First-principles data

| compound | space group | case | method | remark | result | lab value |
|---|---|---|---|---|---|---|
| BaMg2P2 | P-3m1 | (11-20) surface, 13.2 Å film | DFT-r2SCAN | - | electron affinity χ 2.47 eV | - |
| trigonal Mg2STe2Zn(11-20) slab | P3m1 | 8.7 Å thick layer | DFT-PBE | - | calculated VBM–CBM gap 1.96 eV | - |
| hexagonal AsCrNi | P-62m | - | DFT-r2SCAN | - | average DOS within approximately ±0.4 eV of the Fermi level 0.342 states/eV per atom; electron spin polarization in an energy window around EF 26.15 %; maximum local spin moment 3.178 μ_B | ordered moment = 1.25 μB (powder, for Cr, neutron diffraction) |
| monoclinic ordered Zn0.4Cd0.6S0.6Se0.4 | Cm | - | DFT-PBE | - | mean nearest-neighbour (NN) distance of cadmium for a coordination number of 4 2.596 angstrom; mean nearest-neighbour (NN) distance of zinc for a coordination number of 4 2.438 angstrom | - |
| monoclinic C6Si5Sn | Cm | Al incorporated on the Si sublattice (site 3 of 5), substituted fraction x = 1/10 | MACE-MPA-0+D3(BJ) (machine-learned potential) | - | substitution energy 0.50 eV | - |
| WMoRu6 | Amm2 | neutral Ru-on-W antisite, under -4.5% of biaxial strain in the (11-20) plane, 32-atom cell, from the pure elements | DFT-r2SCAN | - | formation enthalpy -0.15 eV | - |
| monoclinic ordered InSe0.75S0.25 | Pm | - | RPBE | - | harmonic mean of the directional hole effective masses 0.187 m_e | - |
| SiC | Cm | neutral Si vacancy (site 5 of 5), 30-atom cell | DFT-r2SCAN | - | average outward displacement of the defect's nearest neighbors 0.198 angstrom; displacement d_max of the most displaced host atom 0.795 angstrom | - |
| HfTiC | R3m | (11-20) surface, 7.9 Å film | DFT (LDA) | - | WF 2.94 eV | - |
| orthorhombic AlCuTi2(1 1 0) slab | Pmmm | 4.6 Å thick layer | DFT-PBEsol | - | WF 4.61 eV | - |
| orthorhombic Ge4NbTi(1 1 0) slab | F222 | 6.5 Å thick layer | PET-OMAD-S (machine-learned potential) | - | surface formation energy 1.59 J m-2 | - |
| rhombohedral As6In7P | R3 | neutral P on the In site (site 2 of 3), relative to the pure elements, supercell of 28 atoms | r2SCAN+D3(BJ) | doubtful: it includes the strain energy of another functional's geometry | formation enthalpy 2.68 eV | - |